With r2SCAN, we obtain for a neutral titanium vacancy defect (next to 2 Ge, 8 Si and 4 Ti) in Ti₃VGeSi₇ (P2) (36-atom cell, μ_i = μ_i(pure element)) a defect formation energy of 3.9 eV.
With r2SCAN+SOC, we obtain for Hg substituting for In in Lu2Ni2In (P4/mbm) (1 in 6) a density of states within about 0.4 eV of the Fermi energy of 0.639 states/eV per atom.
Calculations on the (110) surface of Nb₂CrRu (P4/mmm) (4.4-Å-thick slab) with WC yield a density of states within about 0.2 eV of the Fermi energy of 1.145 states/eV per atom, a spin polarisation near the Fermi level of -17.86 % and a max. atomic spin moment m_s of 1.956 Bohr magnetons.
Calculations on the (100) surface of InAl₂NP₂ (I-4m2) (9.4-Å-thick slab) with HISS yield a computed band-gap energy of 1.6 eV.
Calculations on a neutral Ga-on-Y antisite in Y3GaO (Pm-3m) (40-atom cell) with OFR2 yield a density of states within about 0.4 eV of the Fermi energy of 0.586 states/eV per atom.
Calculations on a sheet of OsO₂Cl₂ (I4/mmm) (number of layers: 2) with rMS-RPBEl (remark: doubtful) yield an electron work function of 7.0 eV.
Calculations on a lithium-for-tin substitution in SnSb₂Te₄ (R-3m) (1 in every 4 substituted) with r2SCAN+rVV10 yield a unit cell dimension a of 4.297 Å, a unit-cell edge length c of 41.50 Å, an avg. dopant–NN distance (6 neighbors) of 3.013 Å and a change in average atomic volume of -3.013 %.
In the lab, AgCNS (C2/c) shows a band gap of 3.4 eV (powder, nanostructure, diffuse reflectance). Calculations on a selenium-for-sulfur substitution in AgCNS (Pnnm) (6.25% Se substitution) with HSE06 yield a computed largest energy gap near the Fermi level of 3.379 eV and a computed gap between the highest occupied and lowest unoccupied levels of 3.379 eV.